DFT results

C54 TiSi2 (Fddd), (001) surface, 4.3 Å film
functional: GGA-PBEsol
E_vac − E_F: 4.06 eV
measured: TiSi2 (Fddd): work function 4 eV (approximate mid-value of reported values)

HfTaC2 (R-3m), (10-10) slab, film 4.6 angstroms in thickness
functional: GGA-PBE
E_vac − E_F: 4.32 eV

NbSe2 (P6_3/mmc), atomically thin sheet, 4 layers thick
functional: r²SCAN+D3(BJ)-ATM
E_vac − E_F: 5.74 eV
measured: NbSe2 (P63/mmc): work function 5.9 eV

WC-type MoP, (11-20) slab, film 9.6 angstroms in thickness
functional: WC
E_vac − E_F: 4.61 eV

PtPdSi2 (Pmn2_1), (100) slab, film 7.1 angstroms in thickness
functional: AM05
E_vac − E_F: 4.77 eV

TiNbC2 (R-3m), (11-20) slab, film 7.7 angstroms in thickness
functional: GGA-PBEsol
E_vac − E_F: 3.90 eV

MoVTe4 (Pmma), atomically thin sheet, 1-layer slab
functional: LDA
E_vac − E_F: 5.19 eV

CoCu (P-6m2), (11-20) slab, film 3.7 angstroms in thickness
functional: vdW-DF-cx
E_vac − E_F: 4.41 eV